Simulation summary

When SnPbSi6 (R3m) is calculated with PET-MAD-S 1.6 (machine-learned potential), the C44 is 33.15 GPa, the Poisson's ratio (Voigt–Reuss–Hill average) is 0.270, the vL (polycrystal) is 5.282 km s⁻¹, the transverse wave speed cT in a polycrystalline solid is 2.965 km s⁻¹ and the θD from elastic constants is 340.7 K.
When SrHfO2F2 (R3m, No. 160) is calculated with SevenNet-l3i5 (machine-learned potential), the C44 is 70.24 GPa, the Poisson's ratio (Voigt–Reuss–Hill average) is 0.321, the vL (polycrystal) is 5.197 km s⁻¹, the transverse wave speed cT in a polycrystalline solid is 2.667 km s⁻¹ and the θD from elastic constants is 372.9 K.
When Sr2WO4 (I4/mmm) is calculated with PET-OMat-S (machine-learned potential), the C44 is 51.46 GPa, the Poisson's ratio (Voigt–Reuss–Hill average) is 0.343, the vL (polycrystal) is 5.106 km s⁻¹, the transverse wave speed cT in a polycrystalline solid is 2.498 km s⁻¹ and the θD from elastic constants is 337.0 K.
We ran r2SCAN on InN (at 3 gigapascals) and found that its C44 is 49.94 GPa. Experimentally, InN (P63mc) has a C44 of 55 GPa (film, grazing-incidence inelastic x-ray scattering).